Calculated properties

tetragonal Na4Br3I (space group I-42m) by r2SCAN → average ε∞ 2.322, zero-frequency electronic refractive index (directional average) 1.524, signed birefringence (nε − nω) 0.000
cubic NaLi3HfS4 (space group P-43m) by HSE06 → calculated electronic band gap 4.56 eV
tetragonal YAu2Si2 (space group I4/mmm) by TM → average volume per atom 18.0 Å^3/atom
monoclinic Ta2Rh3Au (space group Pm) by PET-OMat-S (machine-learned potential) → highest phonon frequency at q = 0 for the cell used in the calculation 225.2 cm-1, E_mix (ref. TaRh2 and TaAu2, both Cmcm) -8.722 meV/atom
tetragonal V2Ir3Al (space group P4/mmm) by PBEsol (remark: without LO-TO splitting) → top zone-centre optical mode 365 cm-1
rhombohedral Ba4As2HBr (space group R-3m), -1.5% biaxial strain in the (0001) plane by SOGGA (remark: doubtful) → average ε∞ 6.855, zero-frequency electronic refractive index (directional average) 2.618
trigonal Zn4SSe2Te (space group P3m1) by r2SCAN → average volume per atom 23.3 Å^3/atom
orthorhombic Cd2ThS4 (space group Cmmm) by SevenNet-l3i5 (machine-learned potential) → formation enthalpy -1.07 eV atom⁻¹
cubic NaCdIrH6 (space group F-43m), at 5 GPa by HISS+SOC → average volume per atom 8.6 Å^3/atom
rock-salt zirconium carbide, +3% biaxial strain in the (110) plane by LDA+SOC → density of states within about 0.2 eV of the Fermi energy 0.157 states/eV per atom, ⟨vF⟩ 5.344 10⁵ m/s
triclinic CuAgZnSiSTe3 (space group P1) by PBEsol+D3(BJ) (remark: doubtful: it includes the strain energy of another functional's geometry) → E_mix (ref. Cu2ZnSiSTe3 and Ag2ZnSiSTe3, both Cm) 2.974 meV/atom
tetragonal Zn4S3Se (space group P-4m2), at 8 GPa by HSE06 → average volume per atom 18.9 Å^3/atom
cubic CaAlLaGa (space group F-43m) by OFR2 → average volume per atom 25.4 Å^3/atom
hexagonal Nb4GeSiN2 (space group P-6m2) by PBEsol → c33 303.4 GPa, c44 166.4 GPa, ν (Hill average) 0.329, longitudinal acoustic velocity (polycrystalline average) 6.605 km/s, shear sound speed (polycrystalline) 3.333 km/s, Debye temperature from elastic constants 465.7 K
tetragonal BaZnAl3 (space group I4mm) by PET-OMat-S (machine-learned potential) → average volume per atom 23.1 Å^3/atom
calcium metagermanate perovskite (space group Pnma), -2.25% biaxial strain in the (100) plane by PBEsol → average volume per atom 10.1 Å^3/atom [measured: unstrained CaGeO3 (Pnma): volume = 10.32 Å³/atom (diffraction)]